Calculated properties

formula, symmetry, case, method, average volume per atom [Å3/atom], lab value
wurtzite copper hydride, -, -, SevenNet-0 (machine-learned potential), 8.0, volume = 8.36 Å³/atom (diffraction)
CoNi2Al3, C2/m, -, EAM (force field), 11.5, -
MgCdZn₃O₅, R3m, -, DFT (PBE), 13.1, -
In₂SbP, P4̄m2, -, revPBE, 32.0, -
L1₂-ordered Pt₃Ag, -, +1% biaxial strain in the (110) plane, EAM (force field), 15.2, unstrained Pt3Ag (Pm-3m): volume = 14.83 Å³/atom (diffraction)
tetragonal tin monoxide, -, -, PBE+D3(BJ), 17.5, "volume = 18.13 Å³/atom (296 K, diffraction)"
Cs₄PbCl₆, R3̄c, -0.8% biaxial strain in the (11-20) plane, PET-OMAD-S (machine-learned potential), 36.4, -
SrCu₂Sb₂, P4/nmm, -1% biaxial strain in the (001) plane, PET-OMAD-S (machine-learned potential), 21.5, -
Na₃RbF₄, Pm3̄m, -, DFT (PBE), 16.7, -
B4NP2As, Amm2, -, DFT (PBEsol), 10.6, -
Sc₃AlN₄, R3̄m, -, DFT (PBEsol), 10.4, -
HfOs, Pm3̄m, -, DFT (PBE), 17.3, volume = 16.99 Å³/atom (diffraction)